First-principles data

formula; space group; case; theory; remark; result; lab value
cubic perovskite CsCaBr3; Pm-3m, #221; at 6 gigapascals; r²SCAN; -; "unit-cell parameter a 5.387 Å; mass density 4.385 g cm⁻³; avg. NN distance rNN 2.916 Å; shortest Br–neighbor distance in the first coordination shell 2.693 Å; maximum distance from Br to its first-shell neighbors 2.693 Å; relative change in volume ΔV/V0 -16.15 %"; "CsCaBr3 (Pm-3m): density 3.72 g/cm³ (Eu2+-doped); CsCaBr3 (Pm-3m) at ambient pressure: a = 5.69 Å"
tetragonal SiZrO4; P-4m2, #115; -; GGA-PBE; doubtful: it includes the strain energy of another functional's geometry; enthalpy of formation -2.52 eV atom⁻¹; SiZrO4 (zircon, I41/amd): formation enthalpy -2033.4 kJ/mol (298 K)
monoclinic ordered Ga0.75Al0.125In0.125P; Pm, #6; -0.8% uniaxial strain parallel to [010]; GGA-PBE; -; "unit-cell parameter a 6.822 Å; b lattice parameter 3.902 Å; lattice constant c 13.06 Å; mass density 3.917 g cm⁻³; avg. NN distance rNN 2.386 Å; shortest In–neighbor distance in the first coordination shell 2.502 Å"; -
L21 ScAg2In; -; -; LDA; -; "average DOS within approximately ±0.2 eV of the Fermi level 0.389 states/eV per atom; mean carrier speed at the Fermi energy 6.267 10⁵ m/s"; -